Computed values

| formula | space group | system | experiment | functional | remark | result |
|---|---|---|---|---|---|---|
| BaSrAg4Pd2 | Amm2 | 1 + 1 superlattice | - | PET-OMAD-S (machine-learned potential) | - | mean atomic volume 22.4 Å3/atom |
| USTe | P4/nmm, No. 129 | - | - | r²SCAN | - | E_form -1.39 eV per atom |
| inverse Heusler Fe2CoGa | - | - | - | MS-PBEl | - | average DOS within approximately ±0.4 eV of the Fermi level 0.829 states/eV per atom; DOS spin polarization near EF -44.21 %; largest on-site spin moment 2.590 μB |
| Zr4SiGe | P4/mbm, No. 127 | 2/2 SL | - | PET-OMat-S (machine-learned potential) | - | G_VRH 85.15 GPa; Young's modulus E in the Hill approximation 207.1 GPa; Poisson's ratio (Hill) 0.216; aggregate compressional wave velocity VP 6.011 km s⁻¹; isotropic aggregate VS 3.617 km s⁻¹; ΘD (elastic) 440.2 K |
| rocksalt ScN | Fm-3m, No. 225 | - | bulk modulus 221 GPa (powder, synchrotron XRD in a diamond anvil cell to 53.9 GPa) | r²SCAN | - | K0 213 GPa |
| NaLiTiCrSe4 | P2/m, No. 10 | 1/1 SL | - | DFT-LDA | - | average DOS within approximately ±0.4 eV of the Fermi level 0.512 states/eV per atom; DOS spin polarization near EF 46.99 %; largest on-site spin moment 3.017 μB |
| HfGa2 | P6/mmm, No. 191 | - | - | DFT-LDA | - | average DOS within approximately ±0.4 eV of the Fermi level 0.215 states/eV per atom |
| Pb3SnO | Pm-3m, No. 221 | - | - | SevenNet-0 (machine-learned potential) | - | E_form -0.25 eV per atom |
| Li2WS3 | R-3c | - | - | GGA-PBEsol | - | computed bandgap 0.00 eV |
| MnFeCo2Si2 | P21/c, No. 14 | 2/2 SL | - | PET-OMat-S (machine-learned potential) | - | K0 170 GPa |
| KErO2 | R-3m, No. 166 | - | - | r²SCAN | - | net spin moment 0.75 μ_B/atom |
| BaPdAgBi2 | P4/nmm, No. 129 | - | - | r²SCAN | - | mean atomic volume 27.8 Å3/atom |
| GdNiSn | P63/mmc | - | - | PBEsol+DMFT | - | largest screened d-shell local moment in the paramagnetic phase 0.087 μB; largest instantaneous d-shell moment m_inst 1.010 μB; mass enhancement m*/m 1.268 |
| PbAt2 | - | nanosheet, parallel-stacked bilayer, At on top of Pb | - | HSE | - | VBM depth below vacuum 6.26 eV |
| Sn2Ge2SSe3 | Pm, No. 6 | 4/4 SL | - | rev-vdW-DF2 | - | E_form -0.38 eV per atom |
| VB | Pnma, No. 62 | - | - | r²SCAN | - | average DOS within approximately ±0.4 eV of the Fermi level 0.281 states/eV per atom |
| NiPtAu2Ag4 | Pm, No. 6 | 1/1 SL | - | MACE-MPA-0 (machine-learned potential) | - | G_VRH 33.07 GPa; Young's modulus E in the Hill approximation 90.47 GPa; Poisson's ratio (Hill) 0.368; aggregate compressional wave velocity VP 3.444 km s⁻¹; isotropic aggregate VS 1.576 km s⁻¹; ΘD (elastic) 206.4 K |
| SnGeSTe | R3m, No. 160 | - | - | MACE-MPA-0 (machine-learned potential) | - | K0 35 GPa |
| CuGeAsS | R3m, No. 160 | - | - | GGA-PBEsol | - | average DOS within approximately ±0.4 eV of the Fermi level 0.115 states/eV per atom |
| VWO4 | Pmn21 | 2 + 2 superlattice | - | r²SCAN | - | W–neighbour distance averaged over the 6 closest atoms 1.996 Å |
| α-AgGaO2 | R-3m, No. 166 | - | - | r2SCAN+D3(BJ) | - | E_form -1.44 eV per atom |
| MnV2Mo | Immm, No. 71 | - | - | PET-OMat-S (machine-learned potential) | - | E_form -0.12 eV per atom |
| AgCuZrS3 | Cmcm, No. 63 | - | - | DFT-LDA | doubtful: it includes the strain energy of another functional's geometry | E_form -0.94 eV per atom |
| MgRu2CoC | P4/mmm, No. 123 | - | - | DFT-LDA | - | mean atomic volume 11.8 Å3/atom |